crystal, space group, system, measured, functional, remark, result
orthorhombic aluminium tungstate, -, -, -, r²SCAN, -, elastic constant C33 132 GPa; elastic constant C44 52.5 GPa; elastic constant C66 31.7 GPa
alpha-diiron trioxide, "R3̄c, No. 167", -, "shear modulus 93 GPa (trigonal, polycrystal, 293 K, isotropic average from single-crystal data), Young's modulus 275 GPa (hematite), Poisson's ratio 0.311 (298 K), C11 355.9 GPa (single crystal, 298 K, ultrasonic)", BLYP, -, isotropic shear modulus 61.8 GPa; isotropic Young's modulus 164 GPa; isotropic Poisson's ratio 0.327; elastic constant C11 267 GPa; elastic constant C12 130 GPa; elastic constant C13 96.8 GPa
CsYCdSe₃, "Cmcm, No. 63", on the r2SCAN+rVV10 structure, "optical gap 2.54 eV (for light along the 11.1 Å axis, at an unstated temperature, by optical absorption, on a single crystal)", QSGW with the vertex, -, theoretical band gap 3.98 eV
NaH, Fm-3m, -, volume 14.53 Å³/atom (diffraction), r2SCAN0, -, volume 13.7 Å³ per atom
monazite neodymium(III) phosphate, -, -, "shear modulus 61 GPa (monazite), Young's modulus 164 GPa (polycrystal)", AM05, -, isotropic shear modulus 58.0 GPa; isotropic Young's modulus 149 GPa; isotropic Poisson's ratio 0.287; elastic constant C11 255 GPa; elastic constant C12 70.4 GPa; elastic constant C13 75.7 GPa
EuBiW₂O₉, "Pnma, No. 62", -, "a = 32.295, b = 5.652, c = 3.985 Å (293 K, diffraction, on the paper's own axes)", HSE06+D3, -, lattice constant a 32.139 Å; lattice constant b 5.616 Å; lattice constant c 3.955 Å
YGG, "Ia3̄d, No. 230", -, "C44 95.52 GPa (garnet, single crystal)", r²SCAN, -, elastic constant C33 288 GPa; elastic constant C44 93.9 GPa; elastic constant C66 93.9 GPa
praseodymium hexaboride, "Pm3̄m, No. 221", -, volume 10.00 Å³/atom (diffraction), optB88-vdW, -, volume 10.2 Å³ per atom
CsSbS₂, "P2₁/c, No. 14", -, -, vdW-DF3-opt2, -, formation energy -0.81 eV per atom
disodium peroxide, "P6̄2m, No. 189", -, -, revPBE+D3, -, theoretical least direct gap 2.44 eV
otavite (cadmium(II) carbonate), -, -, -, BLYP, -, elastic constant C33 90.2 GPa; elastic constant C44 27.2 GPa; elastic constant C66 38.1 GPa
fluorite-type SrCl2, Fm-3m, on the r2SCAN+rVV10 structure, electronic permittivity 2.86 (Lorentz-oscillator analysis of infrared reflectivity), r2SCAN+rVV10 with independent particles and G0W0's gap, -, electronic permittivity 2.64
NiPS3, C2/m, -, "a = 5.816, b = 10.074, c = 6.621 Å (monoclinic layered, single crystal, 293 K, single-crystal XRD, on the paper's own axes)", r2SCAN-L, -, lattice constant a 5.857 Å; lattice constant b 10.145 Å; lattice constant c 7.137 Å; cell angle β 106.44 degrees
szomolnokite (FeSO4·H2O), C2/c, -, -, r²SCAN, -, cohesive energy 4.30 eV per atom
Na₇Co₂O₆, "C2/c, No. 15", -, volume 14.47 Å³/atom (diffraction), HSE06+D3, -, volume 13.4 Å³ per atom
CsDyCdSe₃, "Cmcm, No. 63", -, "band gap 2.57 eV (single crystal, (010) face)", r2SCANh, 4f levels left out, theoretical band gap 3.23 eV
delafossite copper(I) chromite, -, -, "formation enthalpy -670.8 kJ/mol, or -1.738 eV/atom (delafossite 3R, powder, 298 K, third-law analysis of literature emf data with measured heat capacity)", LDA, -, formation energy -1.60 eV per atom
BaSn₂S₅, "Pccn, No. 56", -, -, HSEsol, -, formation energy -0.97 eV per atom
monoclinic boron trisulfide, -, -, volume 20.04 Å³/atom (diffraction), BLYP, it relaxed far from the starting structure, volume 54.4 Å³ per atom
caesium tetrachlorocuprate, "Pnma, No. 62", -, "Cs2CuCl4 (tetragonal layered, I4/mmm): saturation moment per atom 0.1557 μB (in the basal plane, 2 K, SQUID magnetization)", PBE0, -, magnetic moment 0.14 μB per atom
1T-vanadium(IV) selenide, -, -, -, r2SCAN+D3, -, magnetic moment 0.36 μB per atom
chalcopyrite cadmium germanium diphosphide, -, -, electronic permittivity 9.85 (chalcopyrite), revPBE, -, electronic permittivity 12.9
UO, Fm-3m, -, -, rVV10, -, formation energy -2.54 eV per atom
1T-titanium(IV) telluride, "P3̄m1, No. 164", -, volume 26.76 Å³/atom (diffraction), r²SCAN, -, volume 28.8 Å³ per atom